First-principles data

GFN1-xTB (tight binding) predicts that monoclinic Pt1 Se4 Zr1 in P2/m, #10 (pressure: 0.5 GPa) (remark: doubtful: it relaxed to a cell whose proportions differ from the given one's by over 8%) has a volume per atom of 21.4 A^3/atom. MACE-MPA-0 (machine-learned potential) predicts that tetragonal Ca2 O6 Sn1 Zr1 in P4/mmm, #123 has a volume per atom of 13.9 A^3/atom. MACE-MPA-0 (machine-learned potential) predicts that monoclinic Cd1 Se2 Zn1 in Cm, #8 has a volume per atom of 26.9 A^3/atom. PBE predicts that rock-salt NbC in Fm-3m, #225 has a volume per atom of 11.4 A^3/atom. Experiment gives NbC (Fm-3m) a volume of 11.16 Å³/atom (diffraction). LDA predicts that monoclinic Bi1 Hg1 In2 Mg2 in Pm, #6 has a volume per atom of 23.3 A^3/atom. PET-OMat-S (machine-learned potential) predicts that trigonal Ga1 In1 N2 in P3m1, #156 has a volume per atom of 13.9 A^3/atom. PBEsol gives trigonal Al2 In4 N3 Sb3 in P3m1, #156 a volume per atom of 22.2 A^3/atom. PBE predicts that rhombohedral Ag3 As1 Se3 in R3c, #161 (biaxially strained by -2% in the (0001) plane) has a volume per atom of 25.0 A^3/atom. Experiment gives unstrained Ag3 As1 Se3 (R3c) a volume of 23.06 Å³/atom (diffraction).